First-principles data

| compound | symmetry | case | method | remark | result | measured |
|---|---|---|---|---|---|---|
| rhombohedral PtCoO₂ | #166 | shear strain of +2.25% between the [0001] and [112̄0] directions | DFT-PBEsol | - | resistivity at 300 K 3.9 μΩ cm | unstrained PtCoO2 (delafossite, R-3m): resistivity = 2.1 μΩ cm (single crystal, in the basal plane, 295 K, four-probe a.c. transport) |
| B1 CaO | - | (111)-plane biaxial strain: -1.6% | SevenNet-l3i5 (machine-learned potential) | - | volume 13.9 Å³/atom | unstrained CaO (Fm-3m): volume = 13.92 Å³/atom (300 K, diffraction) |
| orthorhombic ordered Ge₀.₅Si₂.₅C | #38 | 4.5 GPa | DFT-PBEsol | - | calculated band gap 0.00 eV | - |
| rhombohedral Ga₅N₃As₂ | #160 | - | r²SCAN+D3(BJ)-ATM | - | volume 15.3 Å³/atom | - |
| cubic Ti₇InN₂ | #225 | - | MS1 | - | density of states within about 0.2 eV of the Fermi level 1.050 states/eV per atom | - |
| orthorhombic YHS₂ | #31 | - | MACE-MPA-0+D3(BJ) (machine-learned potential) | - | volume 20.8 Å³/atom | - |
| MgBiSbF12 | P1 | - | rVV10 | - | electron effective mass 1.31 m_e | - |
| monoclinic Mn₂GaC | #12 | - | DFT (r2SCAN) | - | lowest optical phonon at the zone centre (negative if imaginary) 119.6 cm⁻¹ | - |
| monoclinic ordered Mg₀.₂₅Cd₀.₇₅S₀.₇₅Se₀.₂₅ | #6 | - | r²SCAN+D3(BJ)-ATM | - | mean electronic relative permittivity 5.135; long-wavelength refractive index (mean over directions) 2.266 | - |
| monoclinic ZnSbO₂F | #11 | - | DD-r²SCANH+SOC | - | calculated smallest direct gap 5.042 eV | - |
| ZrTaGa | P4/nmm | - | SevenNet-l3i5 (machine-learned potential) | without LO-TO splitting | highest zone-center phonon 219 cm-1 | - |
| CoPt3 | I4/mmm | - | hybrid DFT (HSE06) | without LO-TO splitting | highest zone-center phonon 200 cm-1 | - |
| tetragonal MgS | #119 | cell parameters taken from MnS | hybrid DFT (HSE06) | - | highest zone-centre vibration of the computed cell 349.4 cm⁻¹ | - |
| trigonal SrRu₂O₆ | #162 | shear strain of +2.25% between the [11̄00] and [0001] directions | vdW-DF3-opt2 | - | energy relative to the unstrained cell 0.893 meV/atom; shear stress 0.928 GPa | - |
| hexagonal NbNiCuAl | #186 | - | DFT (r2SCAN) | - | formation energy -0.30 eV/atom | - |
| tetragonal AgH₄WNS₄ | #82 | - | MACE-MPA-0+D3(BJ) (machine-learned potential) | - | formation energy -0.50 eV/atom | - |
| YCu4Ag | F-43m | - | vdW-DF3-opt1 | - | density of states within about 0.2 eV of the Fermi level 0.576 states/eV per atom | - |
| tetragonal CdS | #136 | - | DFT-PBEsol | without LO-TO splitting | highest zone-center phonon 312 cm-1 | CdS (F-43m): highest zone-centre phonon = 246 cm⁻¹ (film, 4.1 nm, 100 K, in situ resonant Raman) |
| LaScTa2O8 | C2 | -2% biaxial strain in the (100) plane | PET-MAD-S 1.6+D3(BJ) (machine-learned potential) | - | energy relative to the unstrained cell 9.395 meV/atom; mean in-plane stress, positive in tension -6.384 GPa | - |
| tetragonal Fe₄Ni₅ | #139 | - | r²SCAN+rVV10 | - | volume 11.1 Å³/atom | - |
| monoclinic InGaAlSb₃ | #9 | - | DFT-PBEsol | - | volume 30.6 Å³/atom | - |
| orthorhombic PtRuCuAl₃ | #25 | - | r²SCAN-L | - | density of states within about 0.2 eV of the Fermi level 0.583 states/eV per atom | - |
| B2 NiMn | Pm-3m | - | r²SCAN-L | - | volume 12.4 Å³/atom | volume = 13.23 Å³/atom (diffraction) |
| monoclinic Tl₂SnHg₂Te₄ | #12 | - | DFT (r2SCAN) | - | volume 33.8 Å³/atom | - |